Calculated properties

r2SCAN+D3(BJ) predicts that Sn4SSe6Te in P3m1 has a density of electronic states g(E) within roughly 0.4 eV on either side of the Fermi level of 0.133 states/eV per atom, a GH of 17.70 GPa, a Young's modulus (Voigt–Reuss–Hill average) of 44.78 GPa, an elastic stiffness c11 of 100.6 GPa, an elastic stiffness c12 of 33.14 GPa and an elastic stiffness c13 of 12.82 GPa.
PBEsol predicts that MoNb₁₅ in Cmmm has a density of electronic states g(E) within roughly 0.4 eV on either side of the Fermi level of 1.303 states/eV per atom.
LDA predicts that C₄O₂Se₄ in P2₁/c (remark: doubtful) has a hole conductivity effective mass (directional harmonic mean) of 3.625 m_0.
r2SCAN predicts that La6Bi3PSe2 in C2/m has a V/N of 32.4 A^3/atom.
HSE06 predicts that Sc4RuFe in I422 (at 4 GPa) has a density of electronic states g(E) within roughly 0.2 eV on either side of the Fermi level of 0.494 states/eV per atom, a GH of 27.49 GPa, a Young's modulus (Voigt–Reuss–Hill average) of 76.16 GPa, an elastic stiffness c11 of 180.6 GPa, an elastic stiffness c12 of 100.5 GPa and an elastic stiffness c13 of 54.62 GPa.
r2SCAN predicts that In₂Ag₄Au₃ in C2/m has a bulk modulus B0 of 107 GPa.
r2SCAN+D3(BJ) gives V2Se5 in P21/m a formation energy per atom of -0.49 eV per atom.
EAM (force field) gives Pt2Au in Fd-3m a V/N of 16.4 A^3/atom.
LDA predicts that Pt₅PdB₂ in Immm (remark: doubtful: it includes the strain energy of another functional's geometry) has a formation energy per atom of -0.18 eV per atom.
PBEsol gives V₅S₄ in I4/m (uniaxial strain ∥ [001]: +1%) a calculated band gap of 0.00 eV.
SCAN gives Sc6FeSe2 in P-62m a calculated band gap of 0.00 eV.
PBEsol predicts that ZnPt₅Si in P4/mmm has a V/N of 14.9 A^3/atom.
Experimentally, unstrained LuVO4 (I41/amd) has a volume of 12.80 Å³/atom (298 K, diffraction). MACE-MPA-0 (machine-learned potential) gives scheelite-type LuVO4 in I41/a (-1.2% biaxial strain in the (110) plane) a V/N of 11.6 A^3/atom.
PET-OMat-S (machine-learned potential) predicts that Al₂Ir₂FeMnTi₂ in P-4m2 has a GH of 103.6 GPa, a Young's modulus (Voigt–Reuss–Hill average) of 265.8 GPa, an elastic stiffness c11 of 345.8 GPa, an elastic stiffness c12 of 123.0 GPa, an elastic stiffness c13 of 141.8 GPa and an elastic stiffness c33 of 330.2 GPa.
SevenNet-l3i5 (machine-learned potential) gives La2ScTe in R-3m a lowest optical-branch frequency at the BZ center (negative for an imaginary mode) of 67.13 cm^-1.
HSE06+D3(BJ) gives Zr₂TiS₅Se in Cm (-0.75% biaxial strain parallel to (001)) a calculated minimum direct energy gap of 1.303 eV and a median energy of optical transitions of 4.105 eV.
MACE-MPA-0 (machine-learned potential) predicts that AlAgPdHf in F-43m has a bulk modulus B0 of 139 GPa.
MS2 predicts that CrLiCs₂H₆ in P-3m1 has an average electron effective mass of 1.20 m_0.
MACE-MPA-0 (machine-learned potential) predicts that HfZrCo4 in P-3m1 has a formation energy per atom of -0.33 eV per atom.
r2SCAN+rVV10 predicts that PtMnS₄ in C2/m has a formation energy per atom of -0.66 eV per atom.
OFR2 predicts that Ni₂TiSc in P4/mmm has a calculated band gap of 0.00 eV.
PBEsol gives CeFeGe2 in Cmcm a V/N of 17.8 A^3/atom.
PBEsol gives V₃TaTi₂C₄ in P-3m1 (at a pressure of 12 GPa) a density of electronic states g(E) within roughly 0.2 eV on either side of the Fermi level of 0.542 states/eV per atom, an electron spin polarization in an energy window around EF of 4.32 % and a maximum spin magnetic moment on a single atom of 0.413 Bohr magnetons.
PET-MAD-S 1.6+D3(BJ) (machine-learned potential) predicts that B2AsBi in R3m has a V/N of 16.8 A^3/atom.